Simulation summary

[DFT (LDA)] trigonal Al6Zr10O (P-31m, #162), -3.6% biaxial strain in the (11-20) plane: theoretical bandgap energy = 0.0 eV
[DFT-r2SCAN] tetragonal CoMn (P4/mmm, #123), -3% biaxial strain in the (110) plane: theoretical bandgap energy = 0.0 eV
[GLLB-SC] cubic Na4Br3Cl (Pm-3m, #221): theoretical bandgap energy = 8.2 eV
[rVV10] trigonal PbSi2CGe2 (P3m1, #156), -0.8% biaxial strain in the (0001) plane: theoretical bandgap energy = 0.0 eV
[GW (G0W0 from PBE)] monoclinic AlGaO3 (P21, #4), -0.75% uniaxial strain along [100]: theoretical bandgap energy = 6.0 eV [measured: AlGaO3 (alloy, R-3c): band gap = 6.45 eV (film, XPS energy-loss onset)]
[DFT-HSE06] alpha-B (R-3m): theoretical bandgap energy = 2.1 eV [measured: B (β-rhombohedral, R-3m): band gap = 1.5 eV (approximate)]
[DFT-HSE06] monoclinic ZrCu2CaS4 (Pc, #7): theoretical bandgap energy = 1.7 eV
[PBE0@PBE] calcite (CaCO3), at 2 GPa: theoretical bandgap energy = 8.0 eV
[DFT-PBE] hexagonal Ni2AsSb (P-6m2, #187), +3% uniaxial strain along [11-20], other dimensions held: theoretical bandgap energy = 0.0 eV
[DFT-r2SCAN] monoclinic NiCo2RuSi8 (P2/m, #10), -3.6% biaxial strain in the (100) plane, other dimensions held: theoretical bandgap energy = 0.0 eV
[DFT (LDA)] NaCl-type SrSe: theoretical bandgap energy = 1.9 eV [measured: band gap = 3.81 eV (NaCl structure, 2 K, indirect, X-Gamma)]
[DFT-HSE06] Zn3Se2Te (P-3m1): theoretical bandgap energy = 0.0 eV
[DFT-HSE06] tetragonal Sn2LaKO6 (I-42m, #121): theoretical bandgap energy = 3.4 eV
[DFT-PBEsol] NaAsNF (R3m): theoretical bandgap energy = 1.5 eV
[r2SCAN+D3(BJ)] tetragonal Sr2NaSiBr (P4mm, #99), on the lattice of NaSr2SiI: theoretical bandgap energy = 0.0 eV
[DFT-PBEsol] hexagonal PbV3 (P63/mmc, #194), -1% biaxial strain in the (0001) plane: theoretical bandgap energy = 0.0 eV [measured: unstrained PbV3 (A15, Pm-3n): band gap = 0 eV (a metal, no gap)]